{"formula": "Mg6Sb3As", "sg": "R-3m", "xc": "DFT (r2SCAN)", "density [g/cm³]": 3.549, "mean distance to the nearest neighbour [Å]": 2.735, "lattice constant a [Å]": 9.061, "lattice constant c [Å]": 11.57, "mean distance from the Mg site to its 8 nearest neighbours [Å]": 3.035}
{"formula": "4H-silicon carbide", "case": "relaxed from P63mc", "xc": "hybrid DFT (HSE06)", "calculated band gap [eV]": 3.2, "experiment": "band gap = 3.25 eV (4H, 298 K)"}
{"formula": "Zr2VW3", "sg": "#65", "case": "at the lattice parameters of Ta2VW3", "xc": "DFT (PBEsol)", "mean distance to the nearest neighbour [Å]": 2.642, "mean distance from the Zr site to its 8 nearest neighbours [Å]": 2.788}
{"formula": "Be8MnZn4", "sg": "#139", "xc": "DFT (PBE)", "largest spin moment on one atom [μB]": 3.050}
{"formula": "Ca3AsBr3", "sg": "#221", "xc": "PET-MAD-S 1.6 (machine-learned potential)", "volume [Å³ per atom]": 30}
{"formula": "ZrGeO4 (zirconium germanate)", "sg": "#115", "xc": "DFT (PBE)", "calculated band gap [eV]": 1.1}
{"formula": "Ge3C", "sg": "#115", "case": "-2.4% equibiaxial strain in (110)", "xc": "DFT (PBE)", "density of states within about 0.2 eV of the Fermi level [states/eV per atom]": 0.055}
{"formula": "ordered Si0.5Ge0.25Sn0.25", "sg": "#156", "case": "+1.6% uniaxial deformation along [11-20]", "xc": "DFT (PBEsol)", "density of states within about 0.2 eV of the Fermi level [states/eV per atom]": 0.067, "energy relative to the unstrained cell [meV/atom]": 1.887, "uniaxial stress, positive in tension [GPa]": 1.671}
{"formula": "FeCoB2", "sg": "Pmn21", "case": "-1.5% uniaxial strain along [010]", "xc": "CHGNet 0.3.0 (machine-learned potential)", "energy relative to the unstrained cell [meV/atom]": 0.785, "uniaxial stress, positive in tension [GPa]": -1.935}
{"formula": "SnSe2", "case": "sheet", "xc": "DFT (r2SCAN)", "electron affinity [eV]": 5.3}
{"formula": "RuNi2AgAl4", "sg": "#166", "case": "+2.4% equibiaxial strain in (0001)", "xc": "DFT (PBE)", "density of states within about 0.2 eV of the Fermi level [states/eV per atom]": 0.325, "energy relative to the unstrained cell [meV/atom]": 13.44, "mean in-plane stress, positive in tension [GPa]": 6.572}
{"formula": "Sn2CGe", "sg": "#156", "xc": "PET-OMAD-S (machine-learned potential)", "formation energy [eV per atom]": 0.6}
{"formula": "DyPtBi", "sg": "#216", "case": "+2.4% equibiaxial strain in (001)", "xc": "MACE-MPA-0 (machine-learned potential)", "volume [Å³ per atom]": 26}
{"formula": "MnZn", "sg": "Pm-3m", "xc": "DFT (PBEsol)", "bulk modulus [GPa]": 134}
{"formula": "GaNbC2", "sg": "#186", "xc": "PET-OMAD-S (machine-learned potential)", "formation energy [eV per atom]": 0.4}
{"formula": "Al2PbSnO6", "sg": "#123", "xc": "MACE-MPA-0 (machine-learned potential)", "remark": "without LO-TO splitting", "highest zone-center phonon frequency [cm⁻¹]": 779}
{"formula": "AlN (aluminum nitride)", "xc": "DFT (PBE)", "remark": "without LO-TO splitting", "highest zone-center phonon frequency [cm⁻¹]": 706, "experiment": "AlN (F-43m): highest zone-centre phonon = 646 cm⁻¹ (film, infrared spectroscopic ellipsometry)"}
{"formula": "ordered In0.2Ga0.2Al0.6As", "sg": "#160", "case": "(0001) in-plane biaxial strain of +1.5%, no out-of-plane cell relaxation", "xc": "DFT (PBE)", "energy relative to the unstrained cell [meV/atom]": 5.103, "mean in-plane stress, positive in tension [GPa]": 2.131}
{"formula": "Rh3Co3Al2", "sg": "P-6m2", "xc": "DFT-LDA", "density of states within about 0.2 eV of the Fermi level [states/eV per atom]": 1.212, "largest spin moment on one atom [μB]": 0.000}
{"formula": "ZnSiP2 (zinc silicon phosphide)", "sg": "#156", "xc": "PET-OMAD-S (machine-learned potential)", "remark": "doubtful: it includes the strain energy of another functional's geometry", "formation energy [eV per atom]": -0.2, "experiment": "ZnSiP2 (I-42d): formation enthalpy = -123.9 kJ/mol"}
{"formula": "ordered AgIn0.5Ga0.5S2", "sg": "#82", "case": "-1.6% uniaxial deformation along [001]", "xc": "DFT (PBE)", "calculated smallest direct gap [eV]": 0.635}
{"formula": "Ta3NbO10", "sg": "Amm2", "case": "at 3 GPa", "xc": "DFT (PBEsol)", "remark": "without LO-TO splitting", "highest zone-center phonon frequency [cm⁻¹]": 1025}
{"formula": "La3GeI5", "sg": "P-1", "xc": "HSE06@PBE", "calculated smallest direct gap [eV]": 0.923}
{"formula": "Mg2SiGeO6", "sg": "R3", "case": "+1% biaxial strain in the (0001) plane", "xc": "MACE-MPA-0+D3(BJ) (machine-learned potential)", "energy relative to the unstrained cell [meV/atom]": 2.782, "mean in-plane stress, positive in tension [GPa]": 4.713}
{"formula": "nichromite (nickel chromite)", "case": "(001) in-plane biaxial strain of +4.5%, no out-of-plane cell relaxation", "xc": "optB88-vdW", "net magnetic moment [μB per atom]": 0.6, "experiment": "unstrained NiCr2O4 (spinel, Fd-3m): saturation moment per atom = 0.043 μB"}
{"formula": "Pb2InVO6", "sg": "#25", "case": "+2% equibiaxial strain in (001)", "xc": "rev-vdW-DF2", "calculated band gap [eV]": 1.3}
{"formula": "2H-WSe2", "sg": "P63/mmc", "case": "+3.6% biaxial strain in the (0001) plane, other dimensions held", "xc": "GFN1-xTB (tight binding)", "lowest optical phonon at the zone centre (negative if imaginary) [cm⁻¹]": 17.68}
{"formula": "Ba3Cd2Sb4", "sg": "#12", "case": "+1% uniaxial deformation along [010]", "xc": "WC", "energy relative to the unstrained cell [meV/atom]": 0.354, "uniaxial stress, positive in tension [GPa]": 0.323}
{"formula": "InSbSe3", "sg": "R3m", "case": "+0.75% biaxial strain in the (0001) plane", "xc": "PBEsol+D3", "mean electron effective mass [electron masses]": 0.28}
{"formula": "β′-MgAg", "xc": "DFT (PBEsol)", "formation energy [eV per atom]": -0.3, "experiment": "formation enthalpy = -36.9 kJ/mol (at 273 K, by solution calorimetry)"}
{"formula": "TaVSe5", "sg": "Pm", "xc": "TPSS", "remark": "doubtful: it includes the strain energy of another functional's geometry", "formation energy [eV per atom]": -0.4}
{"formula": "Si2N2O (disilicon dinitride oxide)", "sg": "#36", "xc": "PET-OMAD-S (machine-learned potential)", "lowest optical phonon at the zone centre (negative if imaginary) [cm⁻¹]": 179.7}